BiSbSeTe2, Sn_Sb in a sheet, 1 out of 4 by LAK (remark: doubtful) -> ionization potential (IP) 4.76 eV
Ni2GeSi(010) surface [Pmn21], 16.0 Å thick layer by PET-OMat-S (machine-learned potential) -> surface energy per unit area 1.53 J m⁻²
W4MoN5 [Amm2], Zr_W (site 3 of 4), 25% Zr substitution by DFT (r2SCAN) -> lattice constant a 2.884 Å, b 2.892 Å, unit cell dimension c 25.20 Å, mean dopant-site bond length (CN = 6) 2.278 Å, volume change per atom 3.383 %
GaP by DFT (PBEsol) -> volume per atom 20.1 Å3/atom; vs experiment: volume 20.24 Å³/atom (diffraction)
SnSi7 [P-43m], Bi_Si (next to 3 Si and 1 Sn), 1 out of 28 by BLYP (remark: doubtful: it includes the strain energy of another functional's geometry) -> substitution energy E_sub 1.52 eV
WC-type TaN, Bi_Ta, 1 out of 18 by SCAN (remark: doubtful: it includes the strain energy of another functional's geometry) -> substitution energy E_sub 7.49 eV
cubic SrTiO3 [Pm-3m], Ti_Sr (q = 0), calculated in a cell of 40 atoms by DFT (PBE) -> total spin magnetic moment of the cell 1.999 μ_B, maximum spin magnetic moment on a single atom 1.556 μ_B
GeSe2 [P-3m1], sheet, 2 monolayers by PBE+D3(BJ) -> mean nearest-neighbour distance 2.572 Å, distance between the outermost atomic planes 8.992 Å, mean interlayer spacing ⟨d⟩ 5.951 Å
Si [C2/m] by DFT (PBEsol) -> shortest distance between non-H atoms 2.318 Å
MgPtO2 [R-3m], (11-20) surface, 8.9 Å film by DFT (PBE) -> D(E) averaged from about 0.2 eV below to about 0.2 eV above E_F 1.122 states/eV per atom
β-Y2Si2O7 by r2SCAN+rVV10 -> enthalpy of formation -3.56 eV atom⁻¹
TiNb4AlC2(11-20) surface [P-6m2], 4.6 Å thick layer by DFT (PBEsol) -> mean nearest-neighbour distance 2.247 Å, distance between the top and bottom atomic planes of the slab 3.057 Å, smallest interatomic separation 2.059 Å